When Mg<sub>14</sub>CdSb [P-6m2, No. 187] is calculated with optB88-vdW, the V/N is 22.6 Å³/atom.
When MnVAsBi [P3m1, No. 156] is calculated with GGA-PBEsol, the V/N is 18.0 Å³/atom.
Experimentally, CuInO2 (R-3m) has a volume of 13.60 Å³/atom (diffraction). When delafossite copper indium oxide is calculated with AM05, the V/N is 14.0 Å³/atom.
We ran GGA-PBE on Pb2Zr2N3F3 [Pmmm] and found that its V/N is 15.4 Å³/atom.
When GeSiO4 [P21/c] is calculated with PET-OMAD-S (machine-learned potential), the V/N is 8.6 Å³/atom.
We ran GGA-PBEsol on Au<sub>5</sub>Cu<sub>3</sub>Sn<sub>8</sub> [P-3m1, No. 164] and found that its V/N is 20.8 Å³/atom.
When MgTiS<sub>3</sub> [P1, No. 1] is calculated with MACE-MPA-0 (machine-learned potential), the V/N is 20.2 Å³/atom.
When NaLaTi<sub>2</sub>O<sub>6</sub> (sodium lanthanum titanate) [Amm2, No. 38] ((010) in-plane biaxial strain of +2.4%) is calculated with SevenNet-0+D3(BJ) (machine-learned potential), the V/N is 12.1 Å³/atom.